Calculated properties

* Sr3Ca2O5 in C2/m, (010) surface, 5.2 Å film: DFT-PBE ionization energy 2.26 eV
* Ga2 S1 Se1 in R3m, sheet, 1 layer: r²SCAN+D3(BJ) (remark: doubtful) ionization energy 6.45 eV
* (010) Al1 Ga1 P2 surface in Pmc2_1, 20.0 Å film: HSE06@PBE ionization energy 5.87 eV
* (100) Au4 F3 N3 surface in C2, 9.0 Å film: RPBE+D3 ionization energy 5.39 eV
* S1 Sb4 Se5, neutral vacancy on the Se sublattice (site 2 of 3) in a sheet, 20-atom cell: DFT-PBE ionization energy 4.82 eV
* Mo2 S1 Se3 in Cm, sheet, 2 layers: r²SCAN+rVV10 (remark: doubtful) ionization energy 4.97 eV
* SrCd2P2, (0001) film, about 15 Å thick (on the ordered crystal's own axes), with Mg for the outermost Cd: DFT-PBEsol ionization energy 3.86 eV
* (010) orthorhombic caesium lead bromide surface in Pnma, 9.3 Å film: PBEsol+D3 ionization energy 5.81 eV; vs experimental value: CsPbBr3 (Pnma): ionisation energy 5.8 eV (film)
* SrCO3 in Pnma, (110) surface, 11.2 Å film: revPBE ionization energy 5.44 eV
* (10-10) Al3 In1 N6 Sc2 surface in P31m, 9.8 Å film: DFT-PBE ionization energy 4.34 eV
* In2 Sb2 Se1 Te5, sheet: DFT (r2SCAN) (remark: doubtful) ionization energy 4.94 eV
* Rb2ClI in P4/mmm, (110) surface, 5.8 Å film: revPBE+D3(BJ) ionization energy 4.83 eV
* (001) elemental silicon surface, 5.5 Å film, hydrogen-capped: HSE06@PBE ionization energy 5.80 eV
* (010) titanium orthosilicate surface in Cmmm, 15.6 Å film: SCAN ionization energy 7.84 eV
* (110) plumbous chloride surface in Fm-3m, 9.8 Å film: DFT-PBEsol ionization energy 6.72 eV
* rhombohedral diantimony triselenide in R-3m, sheet, 3 layers: hybrid DFT (HSE06) ionization energy 5.41 eV; vs experimental value: Sb2Se3 (orthorhombic, Pbnm setting, Pnma): ionisation energy 5.13 eV ((100) face, XPS valence band edge and secondary electron cut-off)